First-principles data

r2SCAN+rVV10+SOC gives Sc_Zr (site 1 of 2) in a sheet of SnZr₄Se₁₀ (with 25% scandium) (remark: doubtful) an electron work function of 6.39 eV.

r2SCAN+D3(BJ)-ATM predicts that the (001) surface of tetragonal In₂Sc₄O (space group I4/mmm, tetragonal) (film 22.6 angstroms in thickness) has a D(E) averaged from about 0.2 eV below to about 0.2 eV above EF of 0.469 states/eV per atom.

WC gives the (001) surface of orthorhombic PdRu₅Zr₆ (space group Immm, orthorhombic) (film 13.8 angstroms in thickness) an electron work function of 3.66 eV.

PBEsol gives tetragonal RuCaAsF (space group P4/nmm, tetragonal) a mean atomic volume of 16.2 Å^3/atom.

PBEsol predicts that the (11-20) surface of trigonal CdPb₂SeTe₂ (space group P3m1, trigonal) (film 6.6 angstroms in thickness) has a surface energy per unit area of 0.41 J/m^2.

DD-r2SCANH gives Li_Ag (q = 0) (site 1 of 2) in tetragonal Ag₃LiI₄ (space group I-42m, tetragonal) (periodic cell with 32 atoms) a computed largest gap near EF of 4.092 eV and a computed HOMO-LUMO gap of 4.092 eV.

r2SCAN predicts that the (110) surface of tetragonal Al₃Ag (space group P4/nmm, tetragonal) (film 6.1 angstroms in thickness) has a surface energy per unit area of 1.06 J/m^2.

rVV10 gives a two-dimensional crystal of monoclinic ordered PtS₀.₇₅Se₀.₇₅Te₀.₅ (space group Cm, monoclinic) (2-layer-thick film) a D(E) averaged from about 0.2 eV below to about 0.2 eV above EF of 0.259 states/eV per atom.

mBEEF predicts that trigonal CuLaMgP₂ (space group P3m1, trigonal) has a hole effective mass mh* harmonically averaged over directions of 0.464 m_e.

PBEsol predicts that V_N (q = 0) in monoclinic NbZrNO₃ (space group P2₁, monoclinic) (periodic cell with 24 atoms) has a net spin magnetic moment per cell of 0.999 μB and a largest single-site spin moment (m_max) of 0.213 μB.

r2SCAN+D4 gives tetragonal Cu₅Ag (space group P4/mmm, tetragonal) a D(E) averaged from about 0.4 eV below to about 0.4 eV above EF of 0.279 states/eV per atom.

TM predicts that tetragonal ordered FeGe₀.₅Si₀.₅ (space group P4/mmm, tetragonal) (remark: doubtful: the average over energy may be far from the value at the Fermi level itself, and can even change the other way) has a D(E) averaged from about 0.4 eV below to about 0.4 eV above EF of 0.420 states/eV per atom.

HSE06 predicts that Se substituting for S (site 1 of 3) in K2Sn2S5 (space group C2/c) (1 in 20) has a computed largest gap near EF of 2.394 eV and a computed HOMO-LUMO gap of 2.394 eV. Experiment gives undoped K2Sn2S5 (monoclinic, C2/c) a band gap of 2.36 eV.

PBEsol gives a neutral O vacancy (next to 1 Fe and 1 Ta) in Ba2FeTaO6 (space group P4/mmm) (30-atom cell) (remark: not the ground state) a D(E) averaged from about 0.4 eV below to about 0.4 eV above EF of 0.229 states/eV per atom, a spin polarization near the Fermi level of -61.62 %, a net spin magnetic moment per cell of 10.81 μB and a largest single-site spin moment (m_max) of 3.375 μB.

PBEsol predicts that the (11-20) surface of Ba2Au2SnAs (space group P-6m2) (9.2 Å film) has an electron work function of 3.45 eV.

HSE06 predicts that the (001) surface of tetragonal Tl₂BeGeTe₄ (space group I-42m, tetragonal) (film 13.1 angstroms in thickness) has a surface energy per unit area of 0.46 J/m^2.

rVV10 gives a two-dimensional crystal of monoclinic ordered GaSe₀.₅S₀.₅ (space group P2/m, monoclinic) (2-layer-thick film) a VBM depth below vacuum of 5.74 eV.

r2SCAN gives triclinic ordered ZnLuAl₀.₅Ga₀.₅SeTe₃ (space group P1, triclinic) a computed band gap of 1.14 eV.

SCAN gives V_Mg (q = 0) (9-fold site) in orthorhombic Ga₂Mg₅Ba (space group Immm, orthorhombic) (periodic cell with 32 atoms) a D(E) averaged from about 0.4 eV below to about 0.4 eV above EF of 0.426 states/eV per atom.

MEAM (force field) predicts that TiNi8 (space group I4/mmm) (remark: without LO-TO splitting) has a maximum zone-center phonon frequency (no LO-TO splitting) of 288 cm-1.

r2SCAN predicts that the (110) surface of Ir4PtAl5 (space group P4/mmm) (8.3 Å film) has a computed band gap of 0.00 eV.

r2SCAN predicts that Fe_Pt in tetragonal ZnAgAuPt (space group P4mm, tetragonal) (1/8 substitution) has an energy of substitution of 1.13 eV.

r2SCAN predicts that Oᵢ (q = 0) in trigonal ZrAgCsF₆ (space group P312, trigonal) (periodic cell with 27 atoms) has a net spin magnetic moment per cell of 2 μB and a largest single-site spin moment (m_max) of 1.024 μB.

PBEsol gives orthorhombic IrFe₃ (space group Pmmn, orthorhombic) (remark: doubtful) a mean atomic volume of 11.0 Å^3/atom.

PBEsol gives Hf_Zr in tetragonal ZnPtIrZr (space group I-4m2, tetragonal) (1/8 substitution) an energy of substitution of -0.20 eV.

r2SCAN+SOC predicts that cubic In₃Se₄ (space group P-43m, cubic) has a D(E) averaged from about 0.4 eV below to about 0.4 eV above EF of 0.341 states/eV per atom.

PBEsol predicts that Ca2Ni (space group Cmcm) has a heat of formation of -0.07 eV per atom.

MS-B86bl gives V_C (q = 0) in monoclinic LiCO₂ (space group P2₁/c, monoclinic) (supercell size: 32 atoms, reference: pure elements) (remark: doubtful: it includes the strain energy of another functional's geometry) a ΔEf of 3.28 eV.

r2SCAN+SOC gives the (001) surface of orthorhombic PtRu₆Nb₅ (space group Immm, orthorhombic) (film 12.7 angstroms in thickness) an electron work function of 4.57 eV.

r2SCAN+D3(BJ) gives Ti_As (q = 0) (9-fold site) in orthorhombic Ti₄Zr₃As₄ (space group Immm, orthorhombic) (supercell size: 33 atoms, reference: pure elements) a ΔEf of 3.75 eV.

DD-r2SCANH predicts that Ba substituting for K in KLa2TaO6 (space group R3) (1 in 4) has a computed largest gap near EF of 3.964 eV, a computed HOMO-LUMO gap of 1.822 eV, a net spin magnetic moment per cell of 1 μB and a largest single-site spin moment (m_max) of 0.457 μB.

LDA gives β-iron disilicide a computed largest gap near EF of 0.665 eV and a computed HOMO-LUMO gap of 0.665 eV. Measurements on FeSi2 (Cmce) find a band gap of 0.81 eV (beta (orthorhombic), single crystal, 70 K, optical transmission).